the RPA on formation and cohesion (on r2SCAN's orbitals) gives MgNi₃P₂ (Amm2) an atomisation energy per atom within the random phase approximation (RPA) of 3.94 eV per atom and a formation energy in the random phase approximation of -0.47 eV per atom. r²SCAN gives CaMg₃Nb₅ (P3m1) a largest local moment of 0.73 Bohr magnetons, a spontaneous magnetization of 0.11 T, an unsigned degree of spin polarisation at EF of 12 % and a FM stabilisation energy against the most favourable competing order of 10 meV per magnetic atom. r2SCAN+U predicts that BeMnCrO₄ (P2₁/c) has a calculated minimum direct energy gap of 1.27 eV. r2SCAN+DMFT at 600 K, paramagnetic gives In₂CrO₅ (Pnma) (double counting: following, bands: r2scan, kelvin: 600) a PM-phase electronic gap within DMFT of 0.0 eV, a maximum persistent local moment μ_loc (one Cartesian component, paramagnetic DMFT) of 1.87 Bohr magnetons and a largest equal-time local moment ⟨m_z²⟩^(1/2) from dynamical mean-field theory (DMFT) of 2.30 Bohr magnetons. r²SCAN predicts that Pt₃RhO₅ (P1) has a calculated density of 11.42 g/cm^3, an E_compound − E_competing phases of 80 meV/atom, an energy of cohesion of 4.65 eV per atom and a density of states at the Fermi level of 0.33 per eV per atom. r²SCAN gives LuYMgSnO6 (P21) an average volume per atom of 11.8 Å^3/atom. r²SCAN predicts that ScGa₂AlO₆ (R3) has a calculated density of 5.21 g/cm^3, an E_compound − E_competing phases of 50 meV/atom and an energy of cohesion of 5.82 eV per atom. r²SCAN gives Cr2GaGe (P-4m2) a calculated density of 6.73 g/cm^3, an E_compound − E_competing phases of 53 meV/atom, an energy of cohesion of 3.45 eV per atom and a density of states at the Fermi level of 0.28 per eV per atom. SCAN gives Na2O (Fm-3m) an average volume per atom of 13.7 Å^3/atom. Experiment gives it a volume of 14.25 Å³/atom (diffraction). r2SCAN+rVV10 gives Zr₃B₂P₈O₂₄F₁₀ (P1̄) a calculated band gap of 5.21 eV. r²SCAN gives K₃LiGe₂Si₂ (Pnma) an average volume per atom of 28.9 Å^3/atom. r²SCAN predicts that BaNiC (P-3m1) (remark: the magnetic order is undecided) has a net spin moment of 0.05 Bohr magnetons per atom. r²SCAN gives VSi₁₉CN₂₉H₁₀ (P1) an average volume per atom of 10.2 Å^3/atom. r²SCAN gives ScFe (P2₁/m) (remark: the magnetic order is undecided) a largest local moment of 2.49 Bohr magnetons, a spontaneous magnetization of 0.49 T, an unsigned degree of spin polarisation at EF of 13 % and a FM stabilisation energy against the most favourable competing order of 2 meV per magnetic atom. r2SCAN+rVV10 predicts that MgCoTe₃ (Pmn2₁) has a largest local moment of 1.39 Bohr magnetons and an unsigned degree of spin polarisation at EF of 94 %. r2SCAN+U gives NiGaF₅ (I4̄2d) a largest local moment of 1.75 Bohr magnetons, a spontaneous magnetization of 0.00 T and a FM stabilisation energy against the most favourable competing order of -8 meV per magnetic atom. r²SCAN predicts that Mn2Cu (Immm) has a net spin moment of 0.00 Bohr magnetons per atom. r²SCAN gives CaAl2O4 (Cmcm) a calculated density of 3.95 g/cm^3, an E_compound − E_competing phases of 91 meV/atom and an energy of cohesion of 6.18 eV per atom. Measurements on CaAl2O4 (orthorhombic) find a density of 2.98 g/cm³ (single crystal). r2SCAN+U predicts that MgV2O3 (P-3m1) has a shear modulus of 114 GPa and a Young's modulus E of 282 GPa. r2SCAN+rVV10 predicts that In₃BiTe (P2₁/m) has a K0 of 23 GPa. r2SCAN+rVV10 predicts that MgGeBi2 (P-3m1) has a calculated density of 7.58 g/cm^3, an E_compound − E_competing phases of 82 meV/atom, an energy of cohesion of 2.79 eV per atom and a density of states at the Fermi level of 0.09 per eV per atom. r2SCAN+U predicts that YCuMnO4 (P2/m) has a calculated band gap of 0.34 eV. r²SCAN gives ZnSc₂S₄ thiospinel a static relative permittivity of 15.4. PET-OMat, harmonic, on a structure that the potential relaxed and DFT didn't gives NdAlBi₂ (P6/mmm) a frequency of the softest zone-centre optic mode with a machine-learning interatomic potential (negative when imaginary) of -18 cm^-1, a highest zone-centre mode wavenumber from an ML force field neglecting LO/TO splitting of 400 cm^-1, a MLIP-predicted frequency of the softest cell-doubling mode (negative for an unstable mode) of -42 cm^-1, a wavenumber of the largest imaginary mode from a machine-learned force field (written as negative, 0 if absent) of -42 cm^-1 and an upper limit of the phonon spectrum predicted by an ML potential of 402 cm^-1. PBE0 predicts that Mo2O5 (C2/c) has a ΔHf of -1.88 eV per atom. r²SCAN predicts that Ti₃B (P2₁/m) has a ΔHf of -0.43 eV per atom. HSE06 gives MoAuAsS (R3m) a calculated minimum direct energy gap of 1.04 eV. r²SCAN gives MnGaB (Cmcm) a ΔHf of -0.25 eV per atom. classical Monte Carlo in a field (on HSE06's couplings and r2SCAN+U's moments) predicts that Gd₂Cr₂O₇ (I4₁/a) (couplings: orders-hse06, transition: Curie, tesla: 5) has a peak isothermal entropy change in a 5 T field of 6.1 J/(kg K) and a maximum volumetric magnetic entropy change for a field change of 5 T of 43 mJ/(cm³ K). derived from evGW0 from r2SCAN and from G0W0@r2SCAN predicts that Hf₂N₂S (P3̄m1) has an Eg(evGW0) − Eg(G0W0) of 0.08 eV. r²SCAN predicts that SrNiAg (I4/mmm) has a calculated density of 6.06 g/cm^3, an E_compound − E_competing phases of 251 meV/atom, an energy of cohesion of 3.05 eV per atom and a density of states at the Fermi level of 0.63 per eV per atom. r2SCAN+U gives Fe₃TiO₅F₃ (Pm) a ΔHf of -2.40 eV per atom.